At the PBEsol level, Co3Ti3Si2Ge [#174] (-2% biaxial strain in the (0001) plane) shows a calculated band gap E_g of 0.0 eV.

According to MACE-MPA-0 (machine-learned potential), AlGaLa2S6 [#123] has an E_form of -1.2 eV/atom.

At the r2SCAN level, NbTiSr2O6 [#123] (+1.5% shear strain between [110] and [001]) shows an average nearest-neighbor distance ⟨d_NN⟩ of 2.133 angstrom, a d_min(Ti–first shell) of 1.977 angstrom and a longest Ti bond length in the first coordination shell of 1.991 angstrom.

At the PET-MAD-S 1.6+D3(BJ) (machine-learned potential) level, PtS2 [P-3m1] (+1.6% uniaxial strain along [1-100]) (remark: doubtful: it relaxed to a cell whose proportions differ from the given one's by over 8%; without LO-TO splitting) shows a highest optical phonon frequency at Γ of 349 cm-1. Experimentally, PtS2 (P-3m1) has a highest zone-centre phonon of 343 cm⁻¹ (film, Raman).

At the PBEsol level, VAlN2H [#187] (+1% biaxial strain in the (0001) plane) shows an average DOS within approximately ±0.2 eV of the Fermi level of 0.249 states/eV per atom, a spin polarisation in the vicinity of the Fermi level of -40.10 %, a maximum local spin moment of 0.700 μ_B, a strain energy E_s of 2.303 meV/atom and a direction-averaged in-plane stress σ_ip (positive for tension) of 4.443 GPa.

According to PBE, Ru2B3 [#194] has an average DOS within approximately ±0.2 eV of the Fermi level of 0.197 states/eV per atom.

According to B3LYP, titanium orthosilicate (TiSiO4) [#187] (+1% uniaxial strain along [11-20]) has a calculated band gap E_g of 5.7 eV.

At the PBE+D3 level, AlGaO3 [#8] (+1.6% uniaxial strain along [001]) shows a calculated band gap E_g of 3.1 eV. Experimentally, AlGaO3 (alloy, R-3c) has a band gap of 6.45 eV (film, XPS energy-loss onset).